Calculated properties

TaNbO5 (Pm); HSE06@PBE; computed band gap 3.63 eV
monoclinic Al₂B₃N₄P (Cm, monoclinic); rev-vdW-DF2; shortest distance from B to its first shell of neighbours 1.391 Å; longest distance from B to its first shell of neighbours 1.407 Å
tetragonal Al₄PAs₂Sb (I4̄2m, tetragonal); GGA-PBEsol (remark: doubtful); static dielectric constant 12.0
1T'-TaTe₂, under biaxial strain of -0.5% in the (001) plane; LDA+SOC; computed band gap 0.00 eV; vs measured: unstrained TaTe2 (C2/m): band gap = 0 eV (metallic, no gap)
wurtzite AlN (P6₃mc, hexagonal), -4.5% [112̄0] uniaxial strain, lateral dimensions fixed; GGA-PBE; lowest optical phonon at the zone centre (negative if imaginary) 223.1 cm⁻¹; mean electronic relative permittivity 4.481; vs measured: unstrained AlN (P63mc): electronic permittivity = 4.6
orthorhombic Ti₃Pt₂CuAl₆ (Imm2, orthorhombic), under biaxial strain of +1% in the (010) plane; EAM (force field); energy relative to the unstrained cell 1.043 meV/atom; mean in-plane stress, positive in tension 1.007 GPa
monoclinic SnGe₂Si₃N₈ (C2, monoclinic), under biaxial strain of -0.8% in the (001) plane; GGA-PBE; energy relative to the unstrained cell 2.154 meV/atom; mean in-plane stress, positive in tension -3.358 GPa
Li2AuSb (F-43m); r²SCAN+D4; volume 17.3 Å³/atom; vs measured: volume = 16.71 Å³/atom (diffraction)
monoclinic MnFeSb₂O₆ (Cm, monoclinic); MACE-MPA-0 (machine-learned potential) (remark: doubtful: it relaxed to a cell whose proportions differ from the given one's by over 8%); lowest optical phonon at the zone centre (negative if imaginary) 61.75 cm⁻¹
CdZnSe2 (P-4m2); Stillinger-Weber (force field); lowest optical phonon at the zone centre (negative if imaginary) 105.5 cm⁻¹
fluorite-type CoSi₂ (Fm3̄m, cubic); r²SCAN; volume 12.6 Å³/atom; vs measured: volume = 12.87 Å³/atom (diffraction)
rhombohedral ScBiFe₂O₆ (R3, rhombohedral), under biaxial strain of -4.5% in the (0001) plane; MACE-MPA-0 (machine-learned potential); energy relative to the unstrained cell 42.29 meV/atom; mean in-plane stress, positive in tension -12.08 GPa
PbSb₂Te₄, two-dimensional structure; r²SCAN; ionization energy 5.27 eV
rhombohedral Zr₃CN (R3̄, rhombohedral), -0.8% uniaxial strain parallel to [0001]; r²SCAN+SOC; density of states within about 0.2 eV of the Fermi level 0.703 states/eV per atom
monoclinic WMo₇ (P2/m, monoclinic); PET-OMat-S (machine-learned potential); formation energy 0.00 eV/atom
orthorhombic Bi₂FeAlO₆ (Pmm2, orthorhombic), under biaxial strain of +2% in the (001) plane; rev-vdW-DF2 (remark: not the ground state); largest spin moment on one atom 3.907 μB; energy relative to the unstrained cell 7.303 meV/atom; mean in-plane stress, positive in tension 4.566 GPa
monoclinic HfSnS₂Se₂ (C2, monoclinic); PW91; mean electron effective mass 0.61 m_e
monoclinic AgCuGeTe₃ (Cm, monoclinic); SevenNet-l3i5 (machine-learned potential); formation energy -0.10 eV/atom
orthorhombic SrCaZr₂O₆ (Imm2, orthorhombic); SevenNet-l3i5+D3(BJ) (machine-learned potential); formation energy -3.32 eV/atom
Zn3InAlO6 (R3m), -1% biaxial strain in the (0001) plane; GGA-PBE; energy relative to the unstrained cell 2.023 meV/atom; mean in-plane stress, positive in tension -2.569 GPa
tetragonal In₃GaSb₂As₂ (P4̄m2, tetragonal); r²SCAN (remark: doubtful); shear modulus (Hill average) 22.90 GPa; Young's modulus (Hill average) 59.88 GPa; elastic constant C11 78.32 GPa; elastic constant C12 37.02 GPa; elastic constant C13 39.29 GPa; elastic constant C33 78.05 GPa
B2 AuZn; rSCAN; volume 15.7 Å³/atom; vs measured: volume = 15.48 Å³/atom (diffraction)
monoclinic KNaH₂Te₂ (Pm, monoclinic); GGA-PBE; shortest distance from Na to its first shell of neighbours 3.216 Å; longest distance from Na to its first shell of neighbours 3.877 Å
B1 ZnTe; DFT-LDA (remark: doubtful: it includes the strain energy of another functional's geometry); energy relative to the wurtzite structure 233.6 meV/atom
hexagonal TmNiAs (P6₃/mmc, hexagonal); GGA-PBE; volume 17.7 Å³/atom
monoclinic LaLuTaNbO₈ (P2, monoclinic), under biaxial strain of -1% in the (010) plane; PBE0@PBE; computed band gap 6.23 eV
SrCaTi2O6 (I-42m), -1.2% biaxial strain in the (001) plane; r²SCAN+D3(BJ)-ATM; lowest optical phonon at the zone centre (negative if imaginary) -28.78 cm⁻¹; mean electronic relative permittivity 5.637; long-wavelength refractive index (mean over directions) 2.374; birefringence (extraordinary less ordinary index) -0.007
ZrWMnOs (I-4m2); PET-OMat-S (machine-learned potential); shear modulus (Hill average) 65.64 GPa; Young's modulus (Hill average) 178.5 GPa; highest zone-centre vibration of the computed cell 239.2 cm⁻¹; Poisson's ratio (Hill average) 0.360; longitudinal speed of sound in a polycrystal 4.662 km/s; transverse speed of sound in a polycrystal 2.180 km/s
rhombohedral NiAl (R3̄m, rhombohedral), under biaxial strain of -0.8% in the (0001) plane; GGA-PBE; computed band gap 0.00 eV; vs measured: unstrained NiAl (CsCl structure, Pm-3m): band gap = 0 eV (metallic, no gap)
hexagonal Ni₄MgSi (P6̄m2, hexagonal), 10 GPa; GGA-PBEsol; volume 10.7 Å³/atom
GeSi5N8 (Pm), -2% biaxial strain in the (010) plane; HSE06+D3(BJ); computed band gap 5.36 eV
rhombohedral Ta₂CSi (R3̄m, rhombohedral); PET-MAD-S 1.6 (machine-learned potential); volume 13.7 Å³/atom